DFT results

PBEsol run on hexagonal Cu₆RhIr (space group P-6m2), under 12 GPa pressure finished: average volume per atom = 11.5 Å³ per atom
PET-OMat-S (machine-learned potential) run on PbSnSe2 (space group R-3m), +3.6% uniaxial strain along [11-20] finished: average volume per atom = 29.2 Å³ per atom
PET-MAD-S 1.6 (machine-learned potential) run on Al5PAs2Sb2 (space group R3m) finished: average volume per atom = 24.9 Å³ per atom
SCAN run on rock-salt NaF (space group Fm-3m) finished: average volume per atom = 12.1 Å³ per atom [lab value: volume 12.49 Å³/atom (341 K, diffraction)]
PBE+U run on tetragonal Cr₂Ca₂GeO₇ (space group P-42₁m) finished: average volume per atom = 14.0 Å³ per atom
LDA run on ZrTiO4 (space group I-4m2), -2.4% uniaxial strain along [110] finished: average volume per atom = 12.5 Å³ per atom
LDA run on orthorhombic ordered Hf₀.₅Zr₀.₅O₂ (space group Pmmn), (001) plane strained biaxially by -0.8% finished: average volume per atom = 10.5 Å³ per atom
SevenNet-l3i5 (machine-learned potential) run on monoclinic TiLuSi₂O₇ (space group C2/c) finished: average volume per atom = 12.0 Å³ per atom
PBE run on alpha-CTa2 (space group P-3m1) finished: average volume per atom = 13.9 Å³ per atom [lab value: volume 13.77 Å³/atom (293 K, diffraction)]
PBEsol run on trigonal Ir₃Ru₄ (space group P3m1), [11-20] axis strained uniaxially by -1.5% finished: average volume per atom = 13.5 Å³ per atom
PBEsol run on trigonal Al₂InScN₄ (space group P3m1), (10-10) plane strained biaxially by -1% finished: average volume per atom = 12.5 Å³ per atom
PBEsol run on HgS (space group P63mc), at 12 GPa finished: average volume per atom = 22.2 Å³ per atom [lab value: HgS (F-43m) at ambient pressure: volume 25.05 Å³/atom (diffraction)]
PBEsol run on orthorhombic MoTi₃N₂ (space group Imm2) finished: average volume per atom = 12.2 Å³ per atom
PET-MAD-S 1.6 (machine-learned potential) run on tetragonal ordered K₀.₄Na₀.₆Br (space group I4/mmm) finished: average volume per atom = 30.4 Å³ per atom
LDA run on tetragonal MoWGeSi₃ (space group P4mm) finished: average volume per atom = 13.6 Å³ per atom
SCAN run on 4H-silicon (space group P6₃/mmc) finished: average volume per atom = 20.0 Å³ per atom [lab value: Si (Fd-3m): volume 20.02 Å³/atom (diffraction)]